First-principles data

r²SCAN+U run on BaCr2O6 (Cmcm) (remark: without scattering by spins) finished: a-axis lattice thermal conductivity κ_lat at room temperature (r2SCAN+U, phonon BTE) = 0.82 W m-1 K-1, κ_lat,b (300 K, BTE, r²SCAN+U) = 1.10 W m-1 K-1, r²SCAN+U Boltzmann transport lattice thermal conductivity κ_lat along [001] at room temperature = 3.80 W m-1 K-1, largest eigenvalue of κ_lat (r2SCAN+U, phonon BTE, T = 300 K) = 3.80 W m-1 K-1, average κ_L at room temperature without isotope scattering (r2SCAN+U, phonon BTE) = 1.93 W m-1 K-1
r²SCAN+U run on V2WO6 (P42/mnm) (remark: without scattering by spins) finished: a-axis lattice thermal conductivity κ_lat at room temperature (r2SCAN+U, phonon BTE) = 11.53 W m-1 K-1, κ_lat,b (300 K, BTE, r²SCAN+U) = 11.53 W m-1 K-1, r²SCAN+U Boltzmann transport lattice thermal conductivity κ_lat along [001] at room temperature = 8.16 W m-1 K-1, largest eigenvalue of κ_lat (r2SCAN+U, phonon BTE, T = 300 K) = 11.53 W m-1 K-1, average κ_L at room temperature without isotope scattering (r2SCAN+U, phonon BTE) = 10.46 W m-1 K-1
r²SCAN+U run on MgFeGaO4 (Imma) (remark: without scattering by spins) finished: a-axis lattice thermal conductivity κ_lat at room temperature (r2SCAN+U, phonon BTE) = 20.88 W m-1 K-1, κ_lat,b (300 K, BTE, r²SCAN+U) = 20.69 W m-1 K-1, r²SCAN+U Boltzmann transport lattice thermal conductivity κ_lat along [001] at room temperature = 21.59 W m-1 K-1, largest eigenvalue of κ_lat (r2SCAN+U, phonon BTE, T = 300 K) = 21.59 W m-1 K-1, average κ_L at room temperature without isotope scattering (r2SCAN+U, phonon BTE) = 21.22 W m-1 K-1
r²SCAN+U run on 9R-BaMnO3 (R-3m) (remark: without scattering by spins) finished: a-axis lattice thermal conductivity κ_lat at room temperature (r2SCAN+U, phonon BTE) = 5.94 W m-1 K-1, κ_lat,b (300 K, BTE, r²SCAN+U) = 5.94 W m-1 K-1, r²SCAN+U Boltzmann transport lattice thermal conductivity κ_lat along [001] at room temperature = 7.13 W m-1 K-1, largest eigenvalue of κ_lat (r2SCAN+U, phonon BTE, T = 300 K) = 7.13 W m-1 K-1, average κ_L at room temperature without isotope scattering (r2SCAN+U, phonon BTE) = 6.36 W m-1 K-1
r²SCAN+U run on U3O7F (Amm2) (remark: without scattering by spins) finished: a-axis lattice thermal conductivity κ_lat at room temperature (r2SCAN+U, phonon BTE) = 12.18 W m-1 K-1, κ_lat,b (300 K, BTE, r²SCAN+U) = 5.26 W m-1 K-1, r²SCAN+U Boltzmann transport lattice thermal conductivity κ_lat along [001] at room temperature = 4.41 W m-1 K-1, largest eigenvalue of κ_lat (r2SCAN+U, phonon BTE, T = 300 K) = 12.18 W m-1 K-1, average κ_L at room temperature without isotope scattering (r2SCAN+U, phonon BTE) = 7.29 W m-1 K-1
r²SCAN+U+rVV10 run on double perovskite strontium copper tellurate (remark: without scattering by spins) finished: a-axis lattice thermal conductivity κ_lat at room temperature (r2SCAN+U, phonon BTE) = 3.55 W m-1 K-1, κ_lat,b (300 K, BTE, r²SCAN+U) = 3.55 W m-1 K-1, r²SCAN+U Boltzmann transport lattice thermal conductivity κ_lat along [001] at room temperature = 2.82 W m-1 K-1, average κ_L at room temperature without isotope scattering (r2SCAN+U, phonon BTE) = 3.32 W m-1 K-1, largest eigenvalue of κ_lat (r2SCAN+U, phonon BTE, T = 300 K) = 3.55 W m-1 K-1
r²SCAN+U run on barium cuprate (BaCuO2) (Cmcm) (remark: without scattering by spins) finished: a-axis lattice thermal conductivity κ_lat at room temperature (r2SCAN+U, phonon BTE) = 4.12 W m-1 K-1, κ_lat,b (300 K, BTE, r²SCAN+U) = 4.81 W m-1 K-1, r²SCAN+U Boltzmann transport lattice thermal conductivity κ_lat along [001] at room temperature = 7.93 W m-1 K-1, largest eigenvalue of κ_lat (r2SCAN+U, phonon BTE, T = 300 K) = 7.93 W m-1 K-1, average κ_L at room temperature without isotope scattering (r2SCAN+U, phonon BTE) = 5.64 W m-1 K-1
r²SCAN+U run on ZnMnSn2O6 (R3) (remark: without scattering by spins) finished: a-axis lattice thermal conductivity κ_lat at room temperature (r2SCAN+U, phonon BTE) = 6.71 W m-1 K-1, κ_lat,b (300 K, BTE, r²SCAN+U) = 6.71 W m-1 K-1, r²SCAN+U Boltzmann transport lattice thermal conductivity κ_lat along [001] at room temperature = 4.98 W m-1 K-1, largest eigenvalue of κ_lat (r2SCAN+U, phonon BTE, T = 300 K) = 6.71 W m-1 K-1, average κ_L at room temperature without isotope scattering (r2SCAN+U, phonon BTE) = 6.19 W m-1 K-1
r²SCAN+U run on Cu6CrO8 (Fm-3m) (remark: without scattering by spins) finished: a-axis lattice thermal conductivity κ_lat at room temperature (r2SCAN+U, phonon BTE) = 11.88 W m-1 K-1, κ_lat,b (300 K, BTE, r²SCAN+U) = 11.88 W m-1 K-1, r²SCAN+U Boltzmann transport lattice thermal conductivity κ_lat along [001] at room temperature = 11.88 W m-1 K-1, largest eigenvalue of κ_lat (r2SCAN+U, phonon BTE, T = 300 K) = 11.88 W m-1 K-1, average κ_L at room temperature without isotope scattering (r2SCAN+U, phonon BTE) = 12.32 W m-1 K-1
r²SCAN+U run on Cu2Nb2O7 (P-1) (remark: without scattering by spins) finished: a-axis lattice thermal conductivity κ_lat at room temperature (r2SCAN+U, phonon BTE) = 2.54 W m-1 K-1, κ_lat,b (300 K, BTE, r²SCAN+U) = 1.56 W m-1 K-1, r²SCAN+U Boltzmann transport lattice thermal conductivity κ_lat along [001] at room temperature = 1.55 W m-1 K-1, largest eigenvalue of κ_lat (r2SCAN+U, phonon BTE, T = 300 K) = 2.78 W m-1 K-1, average κ_L at room temperature without isotope scattering (r2SCAN+U, phonon BTE) = 1.92 W m-1 K-1
r²SCAN+U run on Li2Cu5Si4O14 (P-1) (remark: without scattering by spins) finished: a-axis lattice thermal conductivity κ_lat at room temperature (r2SCAN+U, phonon BTE) = 3.73 W m-1 K-1, κ_lat,b (300 K, BTE, r²SCAN+U) = 3.57 W m-1 K-1, r²SCAN+U Boltzmann transport lattice thermal conductivity κ_lat along [001] at room temperature = 4.01 W m-1 K-1, largest eigenvalue of κ_lat (r2SCAN+U, phonon BTE, T = 300 K) = 5.98 W m-1 K-1, average κ_L at room temperature without isotope scattering (r2SCAN+U, phonon BTE) = 4.38 W m-1 K-1
r²SCAN+U run on MgTa4VO12 (P1) (remark: without scattering by spins) finished: a-axis lattice thermal conductivity κ_lat at room temperature (r2SCAN+U, phonon BTE) = 8.39 W m-1 K-1, κ_lat,b (300 K, BTE, r²SCAN+U) = 9.59 W m-1 K-1, r²SCAN+U Boltzmann transport lattice thermal conductivity κ_lat along [001] at room temperature = 6.54 W m-1 K-1, largest eigenvalue of κ_lat (r2SCAN+U, phonon BTE, T = 300 K) = 9.71 W m-1 K-1, average κ_L at room temperature without isotope scattering (r2SCAN+U, phonon BTE) = 8.16 W m-1 K-1
r²SCAN+U run on Mg2Ni3O8 (C2/m) finished: a-axis lattice thermal conductivity κ_lat at room temperature (r2SCAN+U, phonon BTE) = 17.83 W m-1 K-1, κ_lat,b (300 K, BTE, r²SCAN+U) = 29.67 W m-1 K-1, r²SCAN+U Boltzmann transport lattice thermal conductivity κ_lat along [001] at room temperature = 30.00 W m-1 K-1, largest eigenvalue of κ_lat (r2SCAN+U, phonon BTE, T = 300 K) = 30.09 W m-1 K-1, phonon mean free path at 50% cumulative lattice thermal conductivity at room temperature (BTE, r2SCAN+U) = 69.6 nm, average κ_L at room temperature without isotope scattering (r2SCAN+U, phonon BTE) = 25.79 W m-1 K-1
r²SCAN+U run on Ba2CaRhV2F14 (C2/c) (remark: without scattering by spins) finished: a-axis lattice thermal conductivity κ_lat at room temperature (r2SCAN+U, phonon BTE) = 1.15 W m-1 K-1, κ_lat,b (300 K, BTE, r²SCAN+U) = 1.38 W m-1 K-1, r²SCAN+U Boltzmann transport lattice thermal conductivity κ_lat along [001] at room temperature = 1.26 W m-1 K-1, largest eigenvalue of κ_lat (r2SCAN+U, phonon BTE, T = 300 K) = 1.38 W m-1 K-1, average κ_L at room temperature without isotope scattering (r2SCAN+U, phonon BTE) = 1.26 W m-1 K-1
r²SCAN+U run on CdNi2F6 (P-31m) (remark: without scattering by spins) finished: a-axis lattice thermal conductivity κ_lat at room temperature (r2SCAN+U, phonon BTE) = 7.09 W m-1 K-1, κ_lat,b (300 K, BTE, r²SCAN+U) = 7.09 W m-1 K-1, r²SCAN+U Boltzmann transport lattice thermal conductivity κ_lat along [001] at room temperature = 5.56 W m-1 K-1, largest eigenvalue of κ_lat (r2SCAN+U, phonon BTE, T = 300 K) = 7.09 W m-1 K-1, average κ_L at room temperature without isotope scattering (r2SCAN+U, phonon BTE) = 6.63 W m-1 K-1
r²SCAN+U run on MnBO3 (C2/c) (remark: without scattering by spins) finished: a-axis lattice thermal conductivity κ_lat at room temperature (r2SCAN+U, phonon BTE) = 12.37 W m-1 K-1, κ_lat,b (300 K, BTE, r²SCAN+U) = 20.89 W m-1 K-1, r²SCAN+U Boltzmann transport lattice thermal conductivity κ_lat along [001] at room temperature = 8.59 W m-1 K-1, largest eigenvalue of κ_lat (r2SCAN+U, phonon BTE, T = 300 K) = 20.89 W m-1 K-1, average κ_L at room temperature without isotope scattering (r2SCAN+U, phonon BTE) = 15.63 W m-1 K-1
r²SCAN+U run on Sr2MnSbO6 (I4/m) (remark: without scattering by spins) finished: a-axis lattice thermal conductivity κ_lat at room temperature (r2SCAN+U, phonon BTE) = 4.69 W m-1 K-1, κ_lat,b (300 K, BTE, r²SCAN+U) = 4.69 W m-1 K-1, r²SCAN+U Boltzmann transport lattice thermal conductivity κ_lat along [001] at room temperature = 3.97 W m-1 K-1, largest eigenvalue of κ_lat (r2SCAN+U, phonon BTE, T = 300 K) = 4.69 W m-1 K-1, average κ_L at room temperature without isotope scattering (r2SCAN+U, phonon BTE) = 4.46 W m-1 K-1
r²SCAN+U+rVV10 run on Ca2PN3 (Cmce) finished: a-axis lattice thermal conductivity κ_lat at room temperature (r2SCAN+U, phonon BTE) = 9.98 W m-1 K-1, κ_lat,b (300 K, BTE, r²SCAN+U) = 6.98 W m-1 K-1, r²SCAN+U Boltzmann transport lattice thermal conductivity κ_lat along [001] at room temperature = 7.60 W m-1 K-1, 4-phonon to total scattering rate ratio τ_4ph⁻¹/τ_tot⁻¹ for heat-carrying modes (phonon BTE, r2SCAN+U, 300 K) = 6.1 %, phonon mean free path at 50% cumulative lattice thermal conductivity at room temperature (BTE, r2SCAN+U) = 34.7 nm, average κ_L at room temperature without isotope scattering (r2SCAN+U, phonon BTE) = 8.27 W m-1 K-1
r²SCAN+U run on AlMoO3 (C2/c) (remark: without scattering by spins) finished: a-axis lattice thermal conductivity κ_lat at room temperature (r2SCAN+U, phonon BTE) = 23.01 W m-1 K-1, κ_lat,b (300 K, BTE, r²SCAN+U) = 20.60 W m-1 K-1, r²SCAN+U Boltzmann transport lattice thermal conductivity κ_lat along [001] at room temperature = 23.02 W m-1 K-1, largest eigenvalue of κ_lat (r2SCAN+U, phonon BTE, T = 300 K) = 24.06 W m-1 K-1, average κ_L at room temperature without isotope scattering (r2SCAN+U, phonon BTE) = 22.42 W m-1 K-1
r²SCAN+U run on ZnCrTi(PO4)3 (R3c) (remark: without scattering by spins) finished: a-axis lattice thermal conductivity κ_lat at room temperature (r2SCAN+U, phonon BTE) = 2.22 W m-1 K-1, κ_lat,b (300 K, BTE, r²SCAN+U) = 2.22 W m-1 K-1, r²SCAN+U Boltzmann transport lattice thermal conductivity κ_lat along [001] at room temperature = 1.97 W m-1 K-1, largest eigenvalue of κ_lat (r2SCAN+U, phonon BTE, T = 300 K) = 2.22 W m-1 K-1, average κ_L at room temperature without isotope scattering (r2SCAN+U, phonon BTE) = 2.15 W m-1 K-1
r²SCAN+U+rVV10 run on MgMnCl4 (R-3m) (remark: without scattering by spins) finished: a-axis lattice thermal conductivity κ_lat at room temperature (r2SCAN+U, phonon BTE) = 7.12 W m-1 K-1, κ_lat,b (300 K, BTE, r²SCAN+U) = 7.12 W m-1 K-1, r²SCAN+U Boltzmann transport lattice thermal conductivity κ_lat along [001] at room temperature = 0.69 W m-1 K-1, average κ_L at room temperature without isotope scattering (r2SCAN+U, phonon BTE) = 5.04 W m-1 K-1, largest eigenvalue of κ_lat (r2SCAN+U, phonon BTE, T = 300 K) = 7.12 W m-1 K-1
r²SCAN+U run on ceria (CeO2) finished: a-axis lattice thermal conductivity κ_lat at room temperature (r2SCAN+U, phonon BTE) = 13.94 W m-1 K-1, κ_lat,b (300 K, BTE, r²SCAN+U) = 13.94 W m-1 K-1, r²SCAN+U Boltzmann transport lattice thermal conductivity κ_lat along [001] at room temperature = 13.94 W m-1 K-1, largest eigenvalue of κ_lat (r2SCAN+U, phonon BTE, T = 300 K) = 13.94 W m-1 K-1, phonon mean free path at 50% cumulative lattice thermal conductivity at room temperature (BTE, r2SCAN+U) = 9.2 nm, average κ_L at room temperature without isotope scattering (r2SCAN+U, phonon BTE) = 13.96 W m-1 K-1; vs measured: thermal conductivity 11.5 W/(m K) (ceramic, 311 K, not fully dense, bulk density 6.20 g/cm3, high vacuum apparatus), thermal conductivity 12.1 W/(m K) (cubic)
r²SCAN+U run on monoclinic tungsten trioxide (P21/c) finished: a-axis lattice thermal conductivity κ_lat at room temperature (r2SCAN+U, phonon BTE) = 10.31 W m-1 K-1, κ_lat,b (300 K, BTE, r²SCAN+U) = 6.18 W m-1 K-1, r²SCAN+U Boltzmann transport lattice thermal conductivity κ_lat along [001] at room temperature = 7.66 W m-1 K-1, largest eigenvalue of κ_lat (r2SCAN+U, phonon BTE, T = 300 K) = 10.31 W m-1 K-1, phonon mean free path at 50% cumulative lattice thermal conductivity at room temperature (BTE, r2SCAN+U) = 15.4 nm, average κ_L at room temperature without isotope scattering (r2SCAN+U, phonon BTE) = 7.35 W m-1 K-1
r²SCAN+U run on CrMoO4 (C2/m) (remark: without scattering by spins) finished: a-axis lattice thermal conductivity κ_lat at room temperature (r2SCAN+U, phonon BTE) = 12.27 W m-1 K-1, κ_lat,b (300 K, BTE, r²SCAN+U) = 22.55 W m-1 K-1, r²SCAN+U Boltzmann transport lattice thermal conductivity κ_lat along [001] at room temperature = 19.39 W m-1 K-1, largest eigenvalue of κ_lat (r2SCAN+U, phonon BTE, T = 300 K) = 22.55 W m-1 K-1, average κ_L at room temperature without isotope scattering (r2SCAN+U, phonon BTE) = 18.48 W m-1 K-1
r²SCAN+U run on lanthanum chromium borate (LaCr3(BO3)4) (R32) (remark: without scattering by spins) finished: a-axis lattice thermal conductivity κ_lat at room temperature (r2SCAN+U, phonon BTE) = 8.96 W m-1 K-1, κ_lat,b (300 K, BTE, r²SCAN+U) = 8.96 W m-1 K-1, r²SCAN+U Boltzmann transport lattice thermal conductivity κ_lat along [001] at room temperature = 8.18 W m-1 K-1, largest eigenvalue of κ_lat (r2SCAN+U, phonon BTE, T = 300 K) = 8.96 W m-1 K-1, average κ_L at room temperature without isotope scattering (r2SCAN+U, phonon BTE) = 8.75 W m-1 K-1
r²SCAN+U run on NbV3O8 (Cm) (remark: without scattering by spins) finished: a-axis lattice thermal conductivity κ_lat at room temperature (r2SCAN+U, phonon BTE) = 5.28 W m-1 K-1, κ_lat,b (300 K, BTE, r²SCAN+U) = 8.60 W m-1 K-1, r²SCAN+U Boltzmann transport lattice thermal conductivity κ_lat along [001] at room temperature = 5.51 W m-1 K-1, largest eigenvalue of κ_lat (r2SCAN+U, phonon BTE, T = 300 K) = 8.60 W m-1 K-1, average κ_L at room temperature without isotope scattering (r2SCAN+U, phonon BTE) = 6.50 W m-1 K-1
r²SCAN+U run on CuV5O12 (C2) (remark: without scattering by spins) finished: a-axis lattice thermal conductivity κ_lat at room temperature (r2SCAN+U, phonon BTE) = 1.17 W m-1 K-1, κ_lat,b (300 K, BTE, r²SCAN+U) = 1.20 W m-1 K-1, r²SCAN+U Boltzmann transport lattice thermal conductivity κ_lat along [001] at room temperature = 1.72 W m-1 K-1, largest eigenvalue of κ_lat (r2SCAN+U, phonon BTE, T = 300 K) = 1.72 W m-1 K-1, average κ_L at room temperature without isotope scattering (r2SCAN+U, phonon BTE) = 1.33 W m-1 K-1
r²SCAN+U run on Ag2CuFeO4 (P2/m) (remark: without scattering by spins) finished: a-axis lattice thermal conductivity κ_lat at room temperature (r2SCAN+U, phonon BTE) = 17.05 W m-1 K-1, κ_lat,b (300 K, BTE, r²SCAN+U) = 17.45 W m-1 K-1, r²SCAN+U Boltzmann transport lattice thermal conductivity κ_lat along [001] at room temperature = 30.11 W m-1 K-1, largest eigenvalue of κ_lat (r2SCAN+U, phonon BTE, T = 300 K) = 31.14 W m-1 K-1, average κ_L at room temperature without isotope scattering (r2SCAN+U, phonon BTE) = 22.16 W m-1 K-1
r²SCAN+U run on 2H delafossite cuprous chromite (remark: without scattering by spins) finished: a-axis lattice thermal conductivity κ_lat at room temperature (r2SCAN+U, phonon BTE) = 64.87 W m-1 K-1, κ_lat,b (300 K, BTE, r²SCAN+U) = 64.87 W m-1 K-1, r²SCAN+U Boltzmann transport lattice thermal conductivity κ_lat along [001] at room temperature = 79.21 W m-1 K-1, largest eigenvalue of κ_lat (r2SCAN+U, phonon BTE, T = 300 K) = 79.21 W m-1 K-1, average κ_L at room temperature without isotope scattering (r2SCAN+U, phonon BTE) = 71.80 W m-1 K-1; vs measured: CuCrO2 (R-3m): thermal conductivity 5.5 W/(m K) (polycrystal, 300 K)
r²SCAN+U run on Ca2Cu3O5 (Cmmm) (remark: without scattering by spins) finished: a-axis lattice thermal conductivity κ_lat at room temperature (r2SCAN+U, phonon BTE) = 7.86 W m-1 K-1, κ_lat,b (300 K, BTE, r²SCAN+U) = 5.84 W m-1 K-1, r²SCAN+U Boltzmann transport lattice thermal conductivity κ_lat along [001] at room temperature = 5.26 W m-1 K-1, largest eigenvalue of κ_lat (r2SCAN+U, phonon BTE, T = 300 K) = 7.86 W m-1 K-1, average κ_L at room temperature without isotope scattering (r2SCAN+U, phonon BTE) = 6.36 W m-1 K-1
r²SCAN+U run on schafarzikite-type MnSb2O4 (remark: without scattering by spins) finished: a-axis lattice thermal conductivity κ_lat at room temperature (r2SCAN+U, phonon BTE) = 2.44 W m-1 K-1, κ_lat,b (300 K, BTE, r²SCAN+U) = 2.44 W m-1 K-1, r²SCAN+U Boltzmann transport lattice thermal conductivity κ_lat along [001] at room temperature = 3.42 W m-1 K-1, largest eigenvalue of κ_lat (r2SCAN+U, phonon BTE, T = 300 K) = 3.42 W m-1 K-1, average κ_L at room temperature without isotope scattering (r2SCAN+U, phonon BTE) = 2.79 W m-1 K-1
r²SCAN+U run on Ag2ZnMnO4 (P2/m) (remark: without scattering by spins) finished: a-axis lattice thermal conductivity κ_lat at room temperature (r2SCAN+U, phonon BTE) = 7.34 W m-1 K-1, κ_lat,b (300 K, BTE, r²SCAN+U) = 13.60 W m-1 K-1, r²SCAN+U Boltzmann transport lattice thermal conductivity κ_lat along [001] at room temperature = 19.36 W m-1 K-1, largest eigenvalue of κ_lat (r2SCAN+U, phonon BTE, T = 300 K) = 20.10 W m-1 K-1, average κ_L at room temperature without isotope scattering (r2SCAN+U, phonon BTE) = 13.85 W m-1 K-1